First-principles data

manganese iron indium oxide Mn₆FeInO₂ (space group Fm-3m), ε_biax = -2.4% in the (001) plane / PBEsol / electronic density of states near the Fermi level (within about 0.2 eV): 0.755 states/eV per atom / near-EF spin polarization: -9.94 % / max. atomic spin moment ms: 2.920 μ_B / energy difference ΔE with respect to the unstrained lattice: 8.167 meV atom⁻¹ / mean in-plane stress σ∥ (positive = tensile): -4.620 GPa
La2LuAlO6 (space group I4/m) / MACE-MPA-0+D3(BJ) (machine-learned potential) / volume: 12.5 Å3/atom
intermetallic Ti₄ZnCd (space group Pmmn) / HSE06 / formation energy: -0.10 eV per atom
intermetallic Cu₂AuIn₄ (space group C2/m) / PBEsol / volume: 20.2 Å3/atom
intermetallic Mg₂ScPd₉ (space group R-3m) / MACE-MPA-0 (machine-learned potential) (remark: without LO-TO splitting) / highest phonon wavenumber at q = 0 (without LO–TO splitting): 290 cm-1
zinc aluminum boride ZnAl₂B₆ (space group P6/mmm), 42% unlike-species pairs, P6/mmm ordering / PBEsol / formation energy: 0.03 eV per atom
Co3CuAl3 (space group R3m), -1.5% uniaxial strain along [0001] / PBEsol (remark: doubtful) / total magnetic moment per atom: 0.34 μ_B/atom
intermetallic MoRh₈ (space group I4/mmm) / MS-B86bl / electronic density of states near the Fermi level (within about 0.2 eV): 0.931 states/eV per atom
calcium nickel oxide Ca₃Ni₂O₆ (space group R-3c) / PBEsol (remark: doubtful) / me*: 2.18 m₀
Fe2Ir5Si (space group Pbam) / r²SCAN (remark: not the ground state) / theoretical electronic band gap: 0.00 eV
SrZn2O3 (space group Immm) / PBEsol (remark: without LO-TO splitting) / highest phonon wavenumber at q = 0 (without LO–TO splitting): 580 cm-1
zirconium aluminum nitride Zr₃AlN (space group Cmcm), uniaxial strain ∥ [001]: +3% / r2SCAN+D3(BJ) / theoretical electronic band gap: 0.00 eV
FeSi-type CrSi, ε_biax = +3% in the (111) plane / BEEF-vdW / volume: 12.5 Å3/atom [lab value: unstrained CrSi (P213): volume 12.33 Å³/atom (diffraction)]
indium gallium cadmium oxide InGaCdO₄ (space group R3m), in the InGaZnO₄ lattice / PBEsol (remark: doubtful) / ε(0): 10.3
C₈H₆N₂S₆ (space group P2₁/c), under 1 GPa / DSH / theoretical Eg (direct): 1.677 eV
intermetallic Ti₅Zn₃ (space group Cmmm) / LDA / theoretical electronic band gap: 0.00 eV